Simulation summary

* SrCaMg4In2Sn2 (space group No. 38): BEEF-vdW density of states within about 0.2 eV of the Fermi level 0.290 states/eV per atom
* Y3Fe2Zn intermetallic (space group No. 123): r2SCAN (remark: doubtful: it relaxed to a cell whose proportions differ from the given one's by over 8%) magnetic moment 0.60 μB/atom
* SrO (space group P63/mmc): mBEEF volume 17.3 Å³/atom [experimental value: SrO (Fm-3m): volume = 17.01 Å³/atom (diffraction)]
* HfZr2VN4 (hafnium zirconium vanadium nitride) (space group No. 156): PBEsol density of states within about 0.2 eV of the Fermi level 0.522 states/eV per atom, shear modulus (Hill average) 138.1 GPa, Young's modulus (Hill average) 354.8 GPa, elastic constant C11 484.4 GPa, elastic constant C12 154.9 GPa, elastic constant C13 163.0 GPa